{"compound": "orthorhombic RuCrP2", "space_group": "Pmc2_1", "method": "DFT-r2SCAN", "lattice constant a [Å]": 3.039, "lattice constant b [Å]": 6.103, "lattice constant c [Å]": 5.446, "density [g/cm³]": 7.068, "mean distance to the nearest neighbour [Å]": 2.297, "shortest distance between two atoms [Å]": 2.269}
{"compound": "hexagonal Ba4Ta2O9", "space_group": "P6_3/m", "system": "Rb substitutional on Ba (site 3 of 3), 1 in 8", "method": "DFT-r2SCAN", "lattice constant a [Å]": 6.131, "lattice constant c [Å]": 16.52, "mean distance from the doped site to its 6 nearest neighbours [Å]": 3.034, "change in volume per atom [%]": 1.108}
{"compound": "tetragonal CaNiGe", "space_group": "P4/nmm", "experiment": "a = 4.193, c = 6.626 Å (X-ray diffraction)", "method": "DFT-r2SCAN", "lattice constant a [Å]": 4.167, "lattice constant c [Å]": 6.595, "density [g/cm³]": 4.971, "mean distance to the nearest neighbour [Å]": 2.594, "shortest distance between two atoms [Å]": 2.408}
{"compound": "HfVGa", "system": "slab cut parallel to the (100) plane, about 9 Å thick (on the ordered crystal's own axes)", "method": "DFT-PBEsol", "lattice constant a [Å]": 3.678, "lattice constant b [Å]": 7.251, "mean distance to the nearest neighbour [Å]": 2.585, "height between the outermost atoms [Å]": 7.529}
{"compound": "trigonal TaCrGaC", "space_group": "P-3m1", "system": "Se substitutional on C (next to 6 Cr), 1 in 8", "method": "DFT-r2SCAN", "lattice constant a [Å]": 3.074, "lattice constant c [Å]": 12.85, "mean distance from the doped site to its 6 nearest neighbours [Å]": 2.311, "change in volume per atom [%]": 4.224}
{"compound": "4H-ZnS", "space_group": "P6_3mc", "system": "Co substitutional on Zn (site 2 of 2), 1 in 16", "method": "DFT-r2SCAN", "lattice constant a [Å]": 3.804, "lattice constant c [Å]": 12.46, "mean distance from the doped site to its 4 nearest neighbours [Å]": 2.304, "change in volume per atom [%]": -0.317}
{"compound": "NaSrLaF6", "space_group": "P3", "system": "O substituting for F (next to 8 F, 1 La, 1 Na and 2 Sr), 16.7% O", "method": "DFT-HSE06", "lattice constant a [Å]": 6.304, "lattice constant c [Å]": 3.859, "mean distance from the doped site to its 12 nearest neighbours [Å]": 2.812, "change in volume per atom [%]": 2.115}
{"compound": "trigonal Sr6PtNi", "space_group": "P-31c", "system": "Pd substitutional on Pt, 1 in 4", "method": "DFT-r2SCAN", "lattice constant a [Å]": 7.381, "lattice constant c [Å]": 14.23, "mean distance from the doped site to its 6 nearest neighbours [Å]": 3.043, "change in volume per atom [%]": 0.222}
{"compound": "YFeIrSi2", "space_group": "I-4m2", "system": "Al substituting for Fe, 1 in 5", "method": "DFT-r2SCAN", "lattice constant a [Å]": 4.012, "lattice constant c [Å]": 9.838, "mean distance from the doped site to its 4 nearest neighbours [Å]": 2.508, "change in volume per atom [%]": 1.185}
{"compound": "NbSe2", "space_group": "P-6m2", "experiment": "a = 3.44, c = 25.24 Å (4Ha)", "method": "rVV10", "lattice constant a [Å]": 3.509, "lattice constant c [Å]": 25.53}
{"compound": "monoclinic Te3P4", "space_group": "C2/m", "method": "rev-vdW-DF2", "lattice constant a [Å]": 6.678, "lattice constant b [Å]": 3.829, "lattice constant c [Å]": 12.50, "density [g/cm³]": 5.343, "mean distance to the nearest neighbour [Å]": 2.662, "mean distance from P to its 3 nearest neighbours [Å]": 2.599}
{"compound": "A15 V3Ge", "system": "Sn substitutional on Ge, 1 in 8", "method": "DFT-r2SCAN", "lattice constant a [Å]": 4.762, "mean distance from the doped site to its 12 nearest neighbours [Å]": 2.742, "change in volume per atom [%]": 1.682}
{"compound": "cubic Mn2CoAl", "space_group": "F-43m", "system": "In substitutional on Al, 1 in 8", "method": "DFT-r2SCAN", "lattice constant a [Å]": 5.937, "mean distance from the doped site to its 8 nearest neighbours [Å]": 2.650, "change in volume per atom [%]": 1.551}
{"compound": "monoclinic ZnTiSiO5", "space_group": "Cc", "system": "Cd substitutional on Zn, 1 in 4", "method": "DFT-HSE06", "lattice constant a [Å]": 7.033, "lattice constant b [Å]": 8.208, "lattice constant c [Å]": 7.249, "mean distance from the doped site to its 4 nearest neighbours [Å]": 2.257, "change in volume per atom [%]": 0.204}
{"compound": "orthorhombic VAl2", "space_group": "Fddd", "method": "DFT-r2SCAN", "lattice constant a [Å]": 5.402, "lattice constant b [Å]": 5.402, "lattice constant c [Å]": 23.65}
{"compound": "AuCu3-type YTl3", "space_group": "Pm-3m", "experiment": "a = 4.678 Å (experimental value quoted from Havinga et al. 1970)", "method": "DFT-r2SCAN", "lattice constant a [Å]": 4.733, "density [g/cm³]": 10.99, "mean distance to the nearest neighbour [Å]": 3.347, "shortest distance between two atoms [Å]": 3.347}